First-principles data

[PET-MAD-S 1.6 (machine-learned potential)] rutile SnO2 in P42/mnm: average κ_L at 300 K = 43.28 W/mK, phonon thermal conductivity κ_ph in the plane normal to c at 300 K = 36.08 W/mK, c-axis phonon thermal conductivity κ_ph at T = 300 K = 57.69 W/mK, directionally averaged lattice thermal conductivity at 300 K without isotope scattering = 45.91 W/mK; vs experiment: thermal conductivity = 30.3 W/(m K) (ceramic, 311 K, 98% SnO2, bulk density 6.62 g/cm3), thermal conductivity = 55 W/(m K) (rutile, in the basal plane), thermal conductivity = 98 W/(m K) (along c, 300 K)
[DFT (LDA)] Al2NP in R-3m: V/N = 12 A^3/atom
[DFT-PBEsol] zircon-type YPO4: calculated band gap = 6.0 eV; vs experiment: optical gap = 8.55 eV (powder, 7 K, exciton peak in VUV luminescence excitation spectrum)
[DFT-PBEsol] AlIn2PSb2 in I-4m2: ΔE_f = -0.1 eV per atom
[DFT-PBEsol] TaRuN (tantalum ruthenium nitride) in P4/nmm: compression modulus = 320 GPa
[PBE+SOC] CdTe (cadmium telluride): calculated minimum direct band gap = 0.506 eV; vs experiment: band gap = 1.56 eV (0 K)
[DFT-PBEsol] hexagonal close-packed Re, under biaxial strain of +1.2% in the (0001) plane: lowest q = 0 optical phonon frequency ν_opt (minus sign if imaginary) = 96.45 cm^-1, phonon-limited basal-plane resistivity at 300 K = 18.67 uOhm cm, c-axis ρ_e-ph at 300 K = 12.95 uOhm cm, λ_ep = 0.793, electron mean free path at 300 K = 4.251 nm; vs experiment: unstrained Re (P63/mmc): resistivity = 17.5 μΩ cm (single crystal, in the basal plane, 275 K), electron–phonon coupling constant = 0.46 (by McMillan's formula, McMillan formula from Tc and Debye temperature); unstrained Re (hcp, P63/mmc): resistivity = 17.63 μΩ cm (single crystal, along c, 300 K)
[DFT (LDA)] delta′-NbN: average DOS within approximately ±0.2 eV of the Fermi level = 0.208 states/eV per atom, average Fermi velocity = 4.648 10⁵ m/s
[PET-OMAD-S (machine-learned potential)] InP (indium phosphide), at a pressure of 2 GPa: V/N = 25 A^3/atom; vs experiment: InP (F-43m) at ambient pressure: volume = 25.41 Å³/atom (diffraction)
[DFT-PBEsol] YScIn2N4 (yttrium scandium indium nitride) in I-4m2 (remark: doubtful): directionally averaged hole effective mass (harmonic mean) = 0.785 m0
[PET-OMAD-S (machine-learned potential)] rhombohedral Al4C3 in R-3m: compression modulus = 162 GPa; vs experiment: bulk modulus = 233 GPa
[DFT-PBE] ordered Sn0.25Si0.75 in P3m1: ΔE_f = 0.2 eV per atom